Crystal & Space group & Method & Remark & Result & experimental value \\
\hline
ScPt₂Zn₂Ga₂ & R3̄m, no. 166 & r²SCAN & metallic, and in good metals electrons carry most of the heat & carrier thermal conductivity at 300 K according to the Wiedemann–Franz law 44 W m⁻¹ K⁻¹; bulk modulus divided by modulus of rigidity 4.35; vl 4.13 km s⁻¹; transverse speed of sound 1.73 km s⁻¹; average sound velocity 1.96 km s⁻¹; Debye temp. 230 K; minimum lattice thermal conductivity κ_min 0.66 W m⁻¹ K⁻¹ & - \\
CuAl2-type AgIn₂ & - & r²SCAN & metallic, and in good metals electrons carry most of the heat & carrier thermal conductivity at 300 K according to the Wiedemann–Franz law 56 W m⁻¹ K⁻¹; bulk modulus divided by modulus of rigidity 3.97; vl 3.12 km s⁻¹; transverse speed of sound 1.36 km s⁻¹; average sound velocity 1.53 km s⁻¹; Debye temp. 162 K; minimum lattice thermal conductivity κ_min 0.41 W m⁻¹ K⁻¹ & - \\
Ba₂Al₇Ge & P4̄m2, no. 115 & r²SCAN & metallic, and in good metals electrons carry most of the heat & carrier thermal conductivity at 300 K according to the Wiedemann–Franz law 30 W m⁻¹ K⁻¹; bulk modulus divided by modulus of rigidity 1.48; vl 5.25 km s⁻¹; transverse speed of sound 3.13 km s⁻¹; average sound velocity 3.46 km s⁻¹; Debye temp. 359 K; minimum lattice thermal conductivity κ_min 0.78 W m⁻¹ K⁻¹ & - \\
Co₂FeSi & P4/mmm, no. 123 & r²SCAN & metallic, and in good metals electrons carry most of the heat & κe at 300 K (Wiedemann–Franz, PBEsol) 56 W m⁻¹ K⁻¹; bulk modulus divided by modulus of rigidity 2.05; vl 6.72 km s⁻¹; transverse speed of sound 3.66 km s⁻¹; average sound velocity 4.08 km s⁻¹; Debye temp. 546 K; minimum lattice thermal conductivity κ_min 1.6 W m⁻¹ K⁻¹ & - \\
Ca₂Pt₂In & C2/c, no. 15 & r²SCAN & metallic, and in good metals electrons carry most of the heat & carrier thermal conductivity at 300 K according to the Wiedemann–Franz law 24 W m⁻¹ K⁻¹; bulk modulus divided by modulus of rigidity 2.43; vl 3.73 km s⁻¹; transverse speed of sound 1.92 km s⁻¹; average sound velocity 2.15 km s⁻¹; Debye temp. 226 K; minimum lattice thermal conductivity κ_min 0.53 W m⁻¹ K⁻¹ & - \\
Ba₂AlSi & Amm2, no. 38 & r²SCAN & metallic, and in good metals electrons carry most of the heat & κe at 300 K (Wiedemann–Franz, PBEsol) 4.6 W m⁻¹ K⁻¹; bulk modulus divided by modulus of rigidity 1.54; vl 3.69 km s⁻¹; transverse speed of sound 2.17 km s⁻¹; average sound velocity 2.41 km s⁻¹; Debye temp. 220 K; minimum lattice thermal conductivity κ_min 0.42 W m⁻¹ K⁻¹ & - \\
ScNiC2 & P4/nmm & r²SCAN & metallic, and in good metals electrons carry most of the heat & carrier thermal conductivity at 300 K according to the Wiedemann–Franz law 23 W m⁻¹ K⁻¹; bulk modulus divided by modulus of rigidity 1.97; vl 7.96 km s⁻¹; transverse speed of sound 4.38 km s⁻¹; average sound velocity 4.88 km s⁻¹; Debye temp. 671 K; minimum lattice thermal conductivity κ_min 2.0 W m⁻¹ K⁻¹ & - \\
TiV2C & Cmcm & r²SCAN & metallic, and in good metals electrons carry most of the heat & carrier thermal conductivity at 300 K according to the Wiedemann–Franz law 15 W m⁻¹ K⁻¹; bulk modulus divided by modulus of rigidity 1.83; vl 8.16 km s⁻¹; transverse speed of sound 4.58 km s⁻¹; average sound velocity 5.10 km s⁻¹; Debye temp. 674 K; minimum lattice thermal conductivity κ_min 1.9 W m⁻¹ K⁻¹ & - \\
ZrPd₂Cu & I4/mmm, no. 139 & r²SCAN & metallic, and in good metals electrons carry most of the heat & carrier thermal conductivity at 300 K according to the Wiedemann–Franz law 66 W m⁻¹ K⁻¹; bulk modulus divided by modulus of rigidity 2.71; vl 5.10 km s⁻¹; transverse speed of sound 2.53 km s⁻¹; average sound velocity 2.84 km s⁻¹; Debye temp. 340 K; minimum lattice thermal conductivity κ_min 0.91 W m⁻¹ K⁻¹ & - \\
TiNbAlC & P3̄m1, no. 164 & r²SCAN & metallic, and in good metals electrons carry most of the heat & carrier thermal conductivity at 300 K according to the Wiedemann–Franz law 36 W m⁻¹ K⁻¹; bulk modulus divided by modulus of rigidity 1.34; vl 7.93 km s⁻¹; transverse speed of sound 4.85 km s⁻¹; average sound velocity 5.36 km s⁻¹; Debye temp. 658 K; minimum lattice thermal conductivity κ_min 1.7 W m⁻¹ K⁻¹ & - \\
YNi₂GaSi & P4/nmm, no. 129 & r²SCAN & metallic, and in good metals electrons carry most of the heat & carrier thermal conductivity at 300 K according to the Wiedemann–Franz law 33 W m⁻¹ K⁻¹; bulk modulus divided by modulus of rigidity 2.44; vl 5.67 km s⁻¹; transverse speed of sound 2.91 km s⁻¹; average sound velocity 3.26 km s⁻¹; Debye temp. 392 K; minimum lattice thermal conductivity κ_min 1.0 W m⁻¹ K⁻¹ & - \\
CuAs & P6₃/mmc, no. 194 & r²SCAN & metallic, and in good metals electrons carry most of the heat & carrier thermal conductivity at 300 K according to the Wiedemann–Franz law 44 W m⁻¹ K⁻¹; bulk modulus divided by modulus of rigidity 3.83; vl 4.59 km s⁻¹; transverse speed of sound 2.02 km s⁻¹; average sound velocity 2.28 km s⁻¹; Debye temp. 270 K; minimum lattice thermal conductivity κ_min 0.76 W m⁻¹ K⁻¹ & - \\
Ti₆PdSn & Pm3̄, no. 200 & r²SCAN & metallic, and in good metals electrons carry most of the heat & carrier thermal conductivity at 300 K according to the Wiedemann–Franz law 6.5 W m⁻¹ K⁻¹; bulk modulus divided by modulus of rigidity 2.15; vl 5.81 km s⁻¹; transverse speed of sound 3.11 km s⁻¹; average sound velocity 3.48 km s⁻¹; Debye temp. 403 K; minimum lattice thermal conductivity κ_min 1.0 W m⁻¹ K⁻¹ & - \\
Ti4SiN3 & P63/mmc & r²SCAN & metallic, and in good metals electrons carry most of the heat & carrier thermal conductivity at 300 K according to the Wiedemann–Franz law 20 W m⁻¹ K⁻¹; bulk modulus divided by modulus of rigidity 1.56; vl 9.29 km s⁻¹; transverse speed of sound 5.46 km s⁻¹; average sound velocity 6.06 km s⁻¹; Debye temp. 814 K; minimum lattice thermal conductivity κ_min 2.3 W m⁻¹ K⁻¹ & - \\
Pd2PtAg & Cmmm & r²SCAN & metallic, and in good metals electrons carry most of the heat & carrier thermal conductivity at 300 K according to the Wiedemann–Franz law 85 W m⁻¹ K⁻¹; bulk modulus divided by modulus of rigidity 3.09; vl 4.37 km s⁻¹; transverse speed of sound 2.08 km s⁻¹; average sound velocity 2.33 km s⁻¹; Debye temp. 279 K; minimum lattice thermal conductivity κ_min 0.76 W m⁻¹ K⁻¹ & - \\
Sc₂Ru₃Al & Cmmm, no. 65 & r²SCAN & metallic, and in good metals electrons carry most of the heat & carrier thermal conductivity at 300 K according to the Wiedemann–Franz law 50 W m⁻¹ K⁻¹; bulk modulus divided by modulus of rigidity 2.48; vl 5.83 km s⁻¹; transverse speed of sound 2.99 km s⁻¹; average sound velocity 3.35 km s⁻¹; Debye temp. 402 K; minimum lattice thermal conductivity κ_min 1.1 W m⁻¹ K⁻¹ & - \\
NdCuSi & P6₃/mmc, no. 194 & r²SCAN & metallic, and in good metals electrons carry most of the heat & carrier thermal conductivity at 300 K according to the Wiedemann–Franz law 16 W m⁻¹ K⁻¹; bulk modulus divided by modulus of rigidity 1.81; vl 5.05 km s⁻¹; transverse speed of sound 2.85 km s⁻¹; average sound velocity 3.17 km s⁻¹; Debye temp. 346 K; minimum lattice thermal conductivity κ_min 0.80 W m⁻¹ K⁻¹ & - \\
SrZn & R3̄m, no. 166 & r²SCAN+rVV10 & metallic, and in good metals electrons carry most of the heat & electronic part of the thermal conductivity (WF law, r2SCAN, 300 K) 25 W m⁻¹ K⁻¹; bulk modulus divided by modulus of rigidity 2.52; vl 2.94 km s⁻¹; transverse speed of sound 1.50 km s⁻¹; average sound velocity 1.68 km s⁻¹; Debye temp. 155 K; minimum lattice thermal conductivity κ_min 0.32 W m⁻¹ K⁻¹ & - \\
Ti₃AlCN & P3̄m1, no. 164 & r²SCAN & metallic, and in good metals electrons carry most of the heat & carrier thermal conductivity at 300 K according to the Wiedemann–Franz law 15 W m⁻¹ K⁻¹; bulk modulus divided by modulus of rigidity 1.30; vl 9.01 km s⁻¹; transverse speed of sound 5.55 km s⁻¹; average sound velocity 6.12 km s⁻¹; Debye temp. 790 K; minimum lattice thermal conductivity κ_min 2.1 W m⁻¹ K⁻¹ & Ti3AlCN (312 MAX phase, P63/mmc): Debye temperature = 685 K (calorimetric); Ti3AlCN (alloy, P63/mmc): longitudinal speed of sound = 9.092 km/s (99% dense, resonant ultrasound spectroscopy), transverse speed of sound = 5.514 km/s (99% dense, resonant ultrasound spectroscopy) \\
PtZn₂Al & P6₃/mmc, no. 194 & r²SCAN & metallic, and in good metals electrons carry most of the heat & carrier thermal conductivity at 300 K according to the Wiedemann–Franz law 79 W m⁻¹ K⁻¹; bulk modulus divided by modulus of rigidity 2.52; vl 4.69 km s⁻¹; transverse speed of sound 2.39 km s⁻¹; average sound velocity 2.68 km s⁻¹; Debye temp. 320 K; minimum lattice thermal conductivity κ_min 0.85 W m⁻¹ K⁻¹ & - \\
TaCu₂ & P6/mmm, no. 191 & r²SCAN & metallic, and in good metals electrons carry most of the heat & carrier thermal conductivity at 300 K according to the Wiedemann–Franz law 60 W m⁻¹ K⁻¹; bulk modulus divided by modulus of rigidity 2.18; vl 4.95 km s⁻¹; transverse speed of sound 2.64 km s⁻¹; average sound velocity 2.95 km s⁻¹; Debye temp. 369 K; minimum lattice thermal conductivity κ_min 1.0 W m⁻¹ K⁻¹ & - \\
Nd₂Zn₁₇ & R3̄m, no. 166 & r²SCAN & metallic, and in good metals electrons carry most of the heat & carrier thermal conductivity at 300 K according to the Wiedemann–Franz law 41 W m⁻¹ K⁻¹; bulk modulus divided by modulus of rigidity 1.46; vl 4.78 km s⁻¹; transverse speed of sound 2.86 km s⁻¹; average sound velocity 3.16 km s⁻¹; Debye temp. 375 K; minimum lattice thermal conductivity κ_min 0.92 W m⁻¹ K⁻¹ & - \\
Pd₃Cu & Pm3̄m, no. 221 & r²SCAN & metallic, and in good metals electrons carry most of the heat & carrier thermal conductivity at 300 K according to the Wiedemann–Franz law 130 W m⁻¹ K⁻¹; bulk modulus divided by modulus of rigidity 3.39; vl 4.72 km s⁻¹; transverse speed of sound 2.17 km s⁻¹; average sound velocity 2.44 km s⁻¹; Debye temp. 301 K; minimum lattice thermal conductivity κ_min 0.86 W m⁻¹ K⁻¹ & - \\
full-Heusler Ni₂ZrSn & - & r²SCAN & metallic, and in good metals electrons carry most of the heat & carrier thermal conductivity at 300 K according to the Wiedemann–Franz law 13 W m⁻¹ K⁻¹; bulk modulus divided by modulus of rigidity 3.00; vl 5.15 km s⁻¹; transverse speed of sound 2.47 km s⁻¹; average sound velocity 2.78 km s⁻¹; Debye temp. 333 K; minimum lattice thermal conductivity κ_min 0.91 W m⁻¹ K⁻¹ & Debye temperature = 318 K (Heusler) \\
Rh₃Si₄ & Pnma, no. 62 & r²SCAN & metallic, and in good metals electrons carry most of the heat & κe at 300 K (Wiedemann–Franz, PBEsol) 25 W m⁻¹ K⁻¹; bulk modulus divided by modulus of rigidity 1.95; vl 6.85 km s⁻¹; transverse speed of sound 3.78 km s⁻¹; average sound velocity 4.21 km s⁻¹; Debye temp. 518 K; minimum lattice thermal conductivity κ_min 1.4 W m⁻¹ K⁻¹ & - \\
nickel monosilicide (NiSi) & Pmmn, no. 59 & r²SCAN & metallic, and in good metals electrons carry most of the heat & carrier thermal conductivity at 300 K according to the Wiedemann–Franz law 76 W m⁻¹ K⁻¹; bulk modulus divided by modulus of rigidity 2.29; vl 6.79 km s⁻¹; transverse speed of sound 3.57 km s⁻¹; average sound velocity 3.99 km s⁻¹; Debye temp. 529 K; minimum lattice thermal conductivity κ_min 1.5 W m⁻¹ K⁻¹ & NiSi (Pnma): Debye temperature = 497 K (single crystal, calorimetric, T^3 term of the low-temperature specific heat) \\
BaGaSi & P6̄m2, no. 187 & r²SCAN & metallic, and in good metals electrons carry most of the heat & κe at 300 K (Wiedemann–Franz, PBEsol) 5.8 W m⁻¹ K⁻¹; bulk modulus divided by modulus of rigidity 1.24; vl 4.80 km s⁻¹; transverse speed of sound 2.99 km s⁻¹; average sound velocity 3.30 km s⁻¹; Debye temp. 328 K; minimum lattice thermal conductivity κ_min 0.67 W m⁻¹ K⁻¹ & - \\
In₃Te₂ & R3̄m, no. 166 & r²SCAN+rVV10 & metallic, and in good metals electrons carry most of the heat & electronic part of the thermal conductivity (WF law, r2SCAN, 300 K) 23 W m⁻¹ K⁻¹; bulk modulus divided by modulus of rigidity 1.81; vl 3.13 km s⁻¹; transverse speed of sound 1.76 km s⁻¹; average sound velocity 1.96 km s⁻¹; Debye temp. 187 K; minimum lattice thermal conductivity κ_min 0.38 W m⁻¹ K⁻¹ & - \\
Sc₃S₄ & I4/mmm, no. 139 & r²SCAN & metallic, and in good metals electrons carry most of the heat & carrier thermal conductivity at 300 K according to the Wiedemann–Franz law 28 W m⁻¹ K⁻¹; bulk modulus divided by modulus of rigidity 1.48; vl 7.31 km s⁻¹; transverse speed of sound 4.36 km s⁻¹; average sound velocity 4.83 km s⁻¹; Debye temp. 533 K; minimum lattice thermal conductivity κ_min 1.2 W m⁻¹ K⁻¹ & - \\
CoGa2Al6 & P-62m & r²SCAN & metallic, and in good metals electrons carry most of the heat & carrier thermal conductivity at 300 K according to the Wiedemann–Franz law 36 W m⁻¹ K⁻¹; bulk modulus divided by modulus of rigidity 2.01; vl 5.81 km s⁻¹; transverse speed of sound 3.18 km s⁻¹; average sound velocity 3.55 km s⁻¹; Debye temp. 422 K; minimum lattice thermal conductivity κ_min 1.1 W m⁻¹ K⁻¹ & - \\
Ti₂MoAl & Fm3̄m, no. 225 & r²SCAN & metallic, and in good metals electrons carry most of the heat & carrier thermal conductivity at 300 K according to the Wiedemann–Franz law 21 W m⁻¹ K⁻¹; bulk modulus divided by modulus of rigidity 2.99; vl 6.32 km s⁻¹; transverse speed of sound 3.04 km s⁻¹; average sound velocity 3.42 km s⁻¹; Debye temp. 405 K; minimum lattice thermal conductivity κ_min 1.1 W m⁻¹ K⁻¹ & - \\
Y₂PdGe & Amm2, no. 38 & r²SCAN & metallic, and in good metals electrons carry most of the heat & carrier thermal conductivity at 300 K according to the Wiedemann–Franz law 18 W m⁻¹ K⁻¹; bulk modulus divided by modulus of rigidity 2.18; vl 4.64 km s⁻¹; transverse speed of sound 2.47 km s⁻¹; average sound velocity 2.76 km s⁻¹; Debye temp. 290 K; minimum lattice thermal conductivity κ_min 0.66 W m⁻¹ K⁻¹ & - \\